- MoNb2Si6 [#21], -0.75% (001) biaxial strain: r2SCAN meta-GGA lattice constant a 4.680 Å, lattice constant b 8.192 Å, lattice constant c 6.556 Å, density 5.949 g/cm³, mean distance to the nearest neighbour 2.552 Å, shortest distance from Nb to its first shell of neighbours 2.590 Å
- bismuth tellurium iodide (BiTeI), 2D sheet, +0.75% in-plane biaxial strain: DFT-LDA lowest optical phonon at the zone centre (negative if imaginary) 72.11 cm⁻¹
- pyrochlore cadmium pyrotantalate: DFT (PBE) volume 13.0 Å³ per atom [lab value: volume 12.71 Å³/atom (diffraction)]
- SnSi2C3 [#156], -1% (0001) biaxial strain: DFT (PBE) lowest optical phonon at the zone centre (negative if imaginary) 119.5 cm⁻¹